Simulation summary

| Compound | Space group | System | lab value | Theory | Work function [eV] |
|---|---|---|---|---|---|
| orthorhombic CoLu₃C₄(114) surface | Immm, No. 71 | - | - | r2SCAN meta-GGA | 3.1 |
| Cr3Si-type SnMo₃(211) surface | - | - | - | r2SCAN meta-GGA | 4.3 |
| tetragonal Co₂MgGe₂(001) surface | I4/mmm, No. 139 | spin-unpolarized | - | r2SCAN meta-GGA | 3.4 |
| L10 MnGa | P4/mmm | (100) surface | - | r2SCAN meta-GGA | 4.0 |
| SrRu2Sb2 | I4/mmm | (001) surface | - | r2SCAN+rVV10 | 2.1 |
| tetragonal La₄CaN₄(100) surface | I4/m, No. 87 | - | - | DFT (PBEsol) | 2.6 |
| tetragonal PtFe₂(112) surface | I4₁/amd, No. 141 | - | - | r2SCAN meta-GGA | 4.4 |
| AuRhTe4 | P2/m | (100) surface | - | r2SCAN+rVV10 | 5.2 |
| CaScBi | I4/mmm | (001) surface | - | r2SCAN+rVV10 | 2.1 |
| Sc5HfN4 | C2/m | (100) surface | - | DFT (PBEsol) | 2.7 |
| MnP-type iridium monosilicide(001) surface | Pnma, No. 62 | - | IrSi (Pnma): work function 5.08 eV (photoemission in UHV) | r2SCAN meta-GGA | 4.8 |
| tetragonal Pt₃Sb(103) surface | I4/mmm, No. 139 | - | - | r2SCAN meta-GGA | 4.6 |
| hexagonal K₇Cs₆(112̄0) surface | P6₃/mmc, No. 194 | - | - | r2SCAN+rVV10 | 2.1 |
| trigonal GaCu₂Sc₃(011̄2) surface | P3̄m1, No. 164 | - | - | r2SCAN+rVV10 | 3.4 |
| Nb3Ge2 | P63/mcm | (0001) surface | - | r2SCAN meta-GGA | 4.0 |
| cubic Al₁₂Mn(111) surface | Im3̄, No. 204 | - | - | r2SCAN meta-GGA | 4.3 |
| tetragonal Rh₄SrAs₂(201) surface | P4₂/mnm, No. 136 | - | - | r2SCAN meta-GGA | 3.9 |
| orthorhombic Al₅CoMn(100) surface | Cmcm, No. 63 | - | - | r2SCAN meta-GGA | 4.1 |
| orthorhombic BiCdLi(100) surface | Pnma, No. 62 | - | - | r2SCAN+rVV10 | 3.8 |
| Hf2AlN MAX phase | P63/mmc | (10-11) surface | - | r2SCAN meta-GGA | 4.0 |
| orthorhombic BiSn₃Pr₂(100) surface | Amm2, No. 38 | - | - | r2SCAN meta-GGA | 3.5 |
| orthorhombic TaGe(121) surface | Immm, No. 71 | - | - | r2SCAN meta-GGA | 4.2 |
| CaPtSi | P21/c | (20-1) surface | - | r2SCAN meta-GGA | 3.1 |
| monoclinic Zr₃ON(101̄) surface | C2/m, No. 12 | - | - | r2SCAN meta-GGA | 3.0 |
| orthorhombic CuZr₂Ge₄(151) surface | Cmcm, No. 63 | - | - | r2SCAN meta-GGA | 4.3 |
| monoclinic Cu₃LaSi₂(001) surface | C2/m, No. 12 | - | - | r2SCAN meta-GGA | 2.2 |
| monoclinic NiTi₃Si₃(001) surface | C2/m, No. 12 | spin-unpolarized | - | r2SCAN meta-GGA | 4.2 |
| tetragonal Co₂TaB₂(114) surface | I4/mmm, No. 139 | spin-unpolarized | - | r2SCAN meta-GGA | 4.6 |
| orthorhombic Ga₉Rh₂Sc₃(100) surface | Immm, No. 71 | - | - | r2SCAN meta-GGA | 4.4 |
| cubic BiPdLi(110) surface | F4̄3m, No. 216 | - | - | r2SCAN meta-GGA | 4.1 |
| A15 V3Pd | Pm-3n | (110) surface | - | r2SCAN meta-GGA | 4.2 |
| orthorhombic Nb₂HfB₄(110) surface | Immm, No. 71 | - | - | r2SCAN meta-GGA | 4.0 |